Simulation summary

| formula | symmetry | system | experimental value | functional | remark | result |
|---|---|---|---|---|---|---|
| InScAsI | P-6m2, No. 187 | under 2 GPa | - | rev-vdW-DF2 | - | density of states within about 0.2 eV of the Fermi energy 0.522 states/eV per atom |
| ZnGeAs2 | P-4m2 | - | - | DFT (PBEsol) | doubtful | density of states within about 0.2 eV of the Fermi energy 0.056 states/eV per atom |
| Si6C5Ge | Cm | -4.5% biaxial strain in the (010) plane | - | DFT (PBEsol) | - | atomic volume 11 A^3/atom |
| Mo3FeN4 | P2/m, No. 10 | - | - | DFT (PBE) | - | density of states within about 0.2 eV of the Fermi energy 0.593 states/eV per atom; spin polarization near EF 1.60 %; largest single-site spin moment (m_max) 2.599 μ_B |
| K3Ca2SbO6 | Fddd, No. 70 | uniaxial strain ε = -1.2% along [010] | - | DFT (PBEsol) | - | cell length a 7.224 Å; lattice parameter b 9.705 Å; lattice parameter c 20.13 Å; volumetric mass density 3.909 g/cm^3; average nearest-neighbor distance ⟨dNN⟩ 2.240 Å; smallest first-neighbour distance of calcium 2.345 Å |
| SnSi2O6 | C222 | at 3 GPa | - | PET-MAD-S 1.6 (machine-learned potential) | - | atomic volume 16 A^3/atom |
| CuZnO2 | R3m, No. 160 | - | - | MACE-MPA-0 (machine-learned potential) | without LO-TO splitting | highest phonon wavenumber at q = 0 (without LO–TO splitting) 484 1/cm |
| InGa3Se2S2 | P3m1, No. 156 | under 1 GPa | - | PBE+D3(BJ) | - | hole conductivity effective mass (directional harmonic mean) 0.274 m₀ |
| fluorite CaF2 | - | lattice parameters set to CdF2 values | unstrained CaF2 (fluorite, Fm-3m): smallest direct gap = 11.7 eV (single crystal, Γ15-Γ1 interband transition, above exciton peak, reflection spectra) | PBE0 | - | calculated minimum direct band gap 10.28 eV |
| V2Se5 | I4/mmm, No. 139 | under 2 GPa | - | DFT (PBE) | - | calculated band gap Eg 0.0 eV |
| Hf3Ge2 | P4/mbm, No. 127 | - | - | PET-OMat-S (machine-learned potential) | - | atomic volume 19 A^3/atom |
| Zr2GeSiTe8 | Pmmm | - | - | DFT (PBEsol) | - | density of states within about 0.4 eV of the Fermi energy 0.602 states/eV per atom |
| MgMn7O12 | R-3, No. 148 | - | - | PBE+U | - | cell length a 10.59 Å; lattice parameter c 6.417 Å |
| ZrPtS2Se2 | P2/m, No. 10 | - | - | r2SCAN+D3(BJ)-ATM | - | me* 0.42 m₀ |
| Cu3AsS4 | Pmn2_1, No. 31 | - | a = 7.399, b = 6.428, c = 6.145 Å (single crystal, 293 K, single-crystal XRD, on the paper's own axes), density = 4.4 g/cm³ (enargite, specific gravity) | DFT (r2SCAN) | - | cell length a 7.373 Å; lattice parameter b 6.403 Å; lattice parameter c 6.124 Å; volumetric mass density 4.523 g/cm^3; average nearest-neighbor distance ⟨dNN⟩ 2.253 Å; smallest first-neighbour distance of sulfur 2.232 Å |
| LaSb5O12 | R-3m | - | - | DFT (PBEsol) | - | calculated band gap Eg 3.2 eV |
| wurtzite SiGe | P6_3mc, No. 186 | - | - | DFT (PBE) | - | cell length a 3.952 Å; lattice parameter c 6.527 Å; volumetric mass density 3.789 g/cm^3; average nearest-neighbor distance ⟨dNN⟩ 2.425 Å |
| In3GaAl2N6 | Cm, No. 8 | ε_biax = -2.4% in the (001) plane | - | MACE-MPA-0 (machine-learned potential) | - | atomic volume 13 A^3/atom |
| alpha-CuAlCl4 | - | - | - | DFT (PBEsol) | - | low-frequency dielectric constant 5 |
| ZnSnSSe | P3m1, No. 156 | - | - | DFT (PBEsol) | doubtful | direction-averaged optical dielectric constant 8.832; long-wavelength index of refraction (isotropic average) 2.972 |
| WMoO4 | Cmmm | - | - | DFT (PBE) | - | volumetric mass density 8.467 g/cm^3; average nearest-neighbor distance ⟨dNN⟩ 1.982 Å; cell length a 7.022 Å; lattice parameter b 7.053 Å; lattice parameter c 2.723 Å; mean Mo-site bond distance (CN = 6) 2.040 Å |
| CdHg5S6 | Pm, No. 6 | ε_biax = -2.25% in the (001) plane | - | DFT (r2SCAN) | - | calculated band gap Eg 0.0 eV |
| MgF2 | P-3m1, No. 164 | - | MgF2 (P42/mnm): band gap = 12.4 eV (reflectance) | GW (G0W0@PBE) | - | calculated minimum direct band gap 11.03 eV |
| AgAuCuSn | P3m1, No. 156 | - | - | PET-MAD-S 1.6 (machine-learned potential) | - | atomic volume 18 A^3/atom |